formula; space group; observed; method; bulk elastic modulus [GPa]
α-AlF3; R-3c; bulk modulus 53.06 GPa (powder, 295 K, diamond-anvil X-ray diffraction); PBEsol; 40
tetragonal InGaAl2Sb4; #115; -; PET-OMAD-S (machine-learned potential); 47
rhombohedral HgZn4Te5; #160; -; PET-OMat-S (machine-learned potential); 40
rhombohedral AuIn2Pd2Sb; #166; -; PBEsol; 108
rhombohedral LiSnNO; #160; -; SevenNet-l3i5 (machine-learned potential); 73
orthorhombic HfSn2GeO8; #47; -; PET-MAD-S 1.6 (machine-learned potential); 215
rhombohedral Na2TaBiO6; #146; -; SevenNet-l3i5+D3(BJ) (machine-learned potential); 132
tetragonal RhZn2Al; #119; -; PBEsol; 154